WC predicts that half-Heusler IrMnSb in F-43m (+2.25% biaxial strain in the (111) plane) has a calculated band gap E_g of 0.00 eV.
DFT (LDA) gives trigonal GeSi₅ in P3m1, no. 156 (external pressure of 2 GPa) a calculated direct band gap of 1.432 eV.
Measurements on unstrained ScPO4 (I41/amd) find a volume of 10.43 Å³/atom (diffraction). DFT (LDA) gives zircon-type ScPO4 in I41/amd (+1% biaxial strain in the (001) plane) a mean atomic volume of 10.2 A^3/atom.
PBE+D3(BJ) predicts that InGaS2 in P-3m1 (-1.5% biaxial strain in the (0001) plane) (remark: without LO-TO splitting) has a highest optical phonon frequency at Γ of 333 cm⁻¹.
SevenNet-0 (machine-learned potential) predicts that monoclinic Ta₃VC₄ in C2/m, no. 12 (R3̄m atomic arrangement) has a mean atomic volume of 10.7 A^3/atom.
PET-OMat-S (machine-learned potential) predicts that trigonal SnSi₅C₄Ge₂ in P3m1, no. 156 has a bulk modulus of 121 GPa.
DFT-r2SCAN gives Sn2Si in Imma (+0.5% uniaxial strain along [010]) a mean density of states in a window of roughly ±0.2 eV centred on E_F of 0.057 states/eV per atom, a strain energy E_s of 0.208 meV per atom and a uniaxial stress (tension positive) of 0.451 GPa.
DFT-PBEsol gives tetragonal Li₄Ti₂SiGeO₁₀ in P4̄m2, no. 115 ((001) biaxial strain, ε = +2.4%) an out-of-plane strain normal to (001) of -3.868 %.
DFT-PBE gives orthorhombic VWC in Pmn2₁, no. 31 (-1.6% [100] uniaxial strain) a maximum first-shell V–neighbour separation r_max of 2.062 Å and a mean transverse normal strain of 0.445 %.
DFT-PBEsol gives hexagonal Ni₂Ge in P6₃/mmc, no. 194 (in the Pd₂Ge lattice) a mean density of states in a window of roughly ±0.2 eV centred on E_F of 0.882 states/eV per atom and a max. atomic spin moment m_s of 0.000 μ_B.
MACE-MPA-0 (machine-learned potential) gives tetragonal Mn₂GaAl₂Ge in P4mm, no. 99 an arithmetic mean of the Voigt and Reuss shear moduli of 45.78 GPa, an E_VRH of 118.4 GPa, an elastic stiffness constant C11 of 145.5 GPa, an elastic stiffness constant C12 of 49.11 GPa, an elastic stiffness constant C13 of 66.93 GPa and an elastic stiffness constant C33 of 229.3 GPa.
DFT (LDA) predicts that orthorhombic ordered W₀.₅Mo₀.₅O₃ in Pmm2, no. 25 has a frequency of the lowest Γ-point optical mode (negative values denote imaginary frequencies) of -252.2 cm⁻¹.
rev-vdW-DF2 predicts that orthorhombic NbReS₂Te₂ in Pmn2₁, no. 31 ((001) biaxial strain, ε = +1.2%) has a mean density of states in a window of roughly ±0.4 eV centred on E_F of 0.417 states/eV per atom, a strain energy E_s of 3.514 meV per atom and an average in-plane stress (tensile positive) of 1.976 GPa.
DFT-r2SCAN gives In2AlAs3 in I-4m2 (remark: without LO-TO splitting) a highest optical phonon frequency at Γ of 350 cm⁻¹.
DFT-r2SCAN predicts that monoclinic ordered WGe₀.₅Si₁.₅ in Pm, no. 6 (+1.5% [001] uniaxial strain) has a mean density of states in a window of roughly ±0.4 eV centred on E_F of 0.123 states/eV per atom, a strain energy E_s of 4.220 meV per atom and a uniaxial stress (tension positive) of 6.499 GPa.
PET-MAD-S 1.6+D3(BJ) (machine-learned potential) gives rhombohedral YInN₂ in R3̄m, no. 166 a mean atomic volume of 13.4 A^3/atom.
HSE06@PBE predicts that a 2D sheet of HfSe₂ (uniaxial strain ε_yy = +2.4%, y in-plane and ⊥ shortest lattice vector) has an electron affinity χ of 4.57 eV.
HSE06@PBE predicts that tetragonal KTlTeCl₆ in P4₂/mmc, no. 131 (external pressure of 3 GPa) has a calculated band gap E_g of 2.78 eV.
GW (G0W0 from PBE) gives cubic PbTiO₃ (external pressure of 2.5 GPa) a calculated direct band gap of 2.836 eV.
WC predicts that tetragonal VPd₃ in I4/mmm, no. 139 (in the MnPd₃ lattice) has a mean density of states in a window of roughly ±0.2 eV centred on E_F of 1.043 states/eV per atom, a spin polarization near the Fermi level of 68.59 % and a max. atomic spin moment m_s of 1.062 μ_B.
DFT (LDA) gives cubic PtSb in Fm3̄m, no. 225 a mean density of states in a window of roughly ±0.2 eV centred on E_F of 0.476 states/eV per atom and a mean carrier speed at the Fermi energy of 11.35 10⁵ m/s.
Experiment gives unstrained Ge (Fd-3m) a volume of 22.64 Å³/atom (298 K, diffraction). GFN1-xTB (tight binding) gives R8 Ge in R-3 (+3% biaxial strain in the (0001) plane) a mean atomic volume of 23.3 A^3/atom.
DFT-r2SCAN gives tetragonal ScAsO₄ in I4̄, no. 82 a calculated band gap E_g of 5.44 eV.
MACE-MPA-0 (machine-learned potential) predicts that cubic Ba₂SbTaO₆ in Fm3̄m, no. 225 has a bulk modulus of 133 GPa.